Computed values

Crystal; Symmetry; System; measured; Functional; Remark; Result
HfPdCuIn; F-43m; under biaxial strain of +3% in the (110) plane; -; r2SCAN-L; -; "mean density of states in a window of roughly ±0.2 eV centred on EF 0.415 states/eV per atom; average electron speed at the Fermi level 5.013 10⁵ m/s; strain-induced change in total energy 18.07 meV per atom; mean biaxial stress (tension positive) 5.662 GPa"
CuGeAsTe; R3m; -; -; DFT (PBEsol); -; bulk elastic modulus 64 GPa
Ti₄VC₄; I4/m; -; -; DFT (PBEsol); without LO-TO splitting; ω_max(Γ) 725 1/cm
FrNa₂AsTe₄; I-42m; -; -; DFT-LDA; without LO-TO splitting; ω_max(Γ) 232 1/cm
Ca₂AlGaO₅; Cm; -; -; DFT (PBEsol); doubtful; harmonic mean of the directional hole effective masses 1.309 m_e
BiSbSe3; P2/m; -; -; DFT-LDA; doubtful: it includes the strain energy of another functional's geometry; E_f -0.3 eV/atom
Mg₃Zn₄O₇; R3m; under biaxial strain of +1% in the (0001) plane; -; HSE06 hybrid DFT; -; theoretical min. direct gap 2.974 eV
Cu₈SnSi; P4/m; -; -; DFT-LDA; doubtful: it includes the strain energy of another functional's geometry; mixing energy relative to Cu₄Si and Cu₄Sn in the I4/m structure 5.643 meV per atom
In2PbCl2Br2; C2/m; -; -; r2SCAN+rVV10; -; volume per atom 33 Å³ per atom
BeSiSb₂; I-42d; -; -; evGW0@r2SCAN; -; theoretical min. direct gap 1.428 eV
MgAgAl; Cmcm; -; -; HSE06 hybrid DFT; -; mean density of states in a window of roughly ±0.2 eV centred on EF 0.257 states/eV per atom
Tl₃TeBr; C2/m; +3% biaxial strain in (100), no Poisson relaxation; -; evGW@r2SCAN; -; theoretical band gap 1.3 eV
ZnGeN₂; R-3m; -; -; DFT (PBEsol); -; bulk elastic modulus 215 GPa
Al4PAs2Sb; R3m; -; -; HISS+SOC; -; "theoretical min. direct gap 1.616 eV; harmonic mean of the directional hole effective masses 0.266 m_e"
RbCsI₂Se₆; Pm; -; -; HSE06 hybrid DFT; -; volume per atom 40 Å³ per atom
BaAuSn₂Ge; I4mm; -; -; HISS; -; "mean density of states in a window of roughly ±0.4 eV centred on EF 0.203 states/eV per atom; frequency of the highest optical mode at Γ in the computed cell 202.4 1/cm"
rutile SnO₂; -; -; -; r2SCAN meta-GGA; -; frequency of the lowest Γ-point optical mode (negative values denote imaginary frequencies) 119.1 1/cm
La₂AuAg₃; Pmm2; under 4 GPa; -; HSE06 hybrid DFT; without LO-TO splitting; ω_max(Γ) 167 1/cm
Zn₃TeS₂; I2₁2₁2₁; under biaxial strain of +3% in the (001) plane; -; r2SCAN+rVV10; -; theoretical min. direct gap 1.228 eV
CaRh₂TlPb; I4mm; under 5 GPa; -; r2SCAN meta-GGA; -; frequency of the lowest Γ-point optical mode (negative values denote imaginary frequencies) 45.47 1/cm
beta-TaNO; -; -; volume = 10.66 Å³/atom (diffraction); r2SCAN meta-GGA; -; volume per atom 11 Å³ per atom
HfSnS₂; R-3m; -; -; DFT-LDA; -; volume per atom 22 Å³ per atom
TaAlW₆; P4/mmm; -; -; DFT (PBEsol); -; volume per atom 16 Å³ per atom
CaPdAgZn; R3m; -; -; r2SCAN meta-GGA; -; "resistivity–mean free path product in the basal plane 10.10 10⁻¹⁶ Ω m²; c-axis resistivity–mean free path product 18.13 10⁻¹⁶ Ω m²"
YZrAs2; R-3m; -; -; optB88-vdW; -; "mean density of states in a window of roughly ±0.2 eV centred on EF 0.447 states/eV per atom; average electron speed at the Fermi level 5.546 10⁵ m/s"
LaWN₂; P4/mmm; -; -; DFT (PBEsol); -; frequency of the lowest Γ-point optical mode (negative values denote imaginary frequencies) 142.5 1/cm
TaIr; Cmmm; -; -; r2SCAN meta-GGA; without LO-TO splitting; ω_max(Γ) 185 1/cm
BiSBr; P3m1; -; BiSBr (Pnma): highest zone-centre phonon = 287 cm⁻¹ (at room temperature, by Raman spectroscopy, on crystals); r2SCAN+D3(BJ); without LO-TO splitting; ω_max(Γ) 258 1/cm
In₄NP₂Bi; P3m1; -; -; DFT (PBEsol); -; E_f 0.1 eV/atom
FrKCl₂; R-3m; -; -; r2SCAN meta-GGA; doubtful; harmonic mean of the directional hole effective masses 1.636 m_e
CuAu-ordered InGaP2; P-4m2; -1% uniaxial strain along [001]; -; r2SCAN meta-GGA; -; average transverse strain 0.337 %
CsKMg2As2; P4mm; -; -; r2SCAN meta-GGA; -; E_f -0.8 eV/atom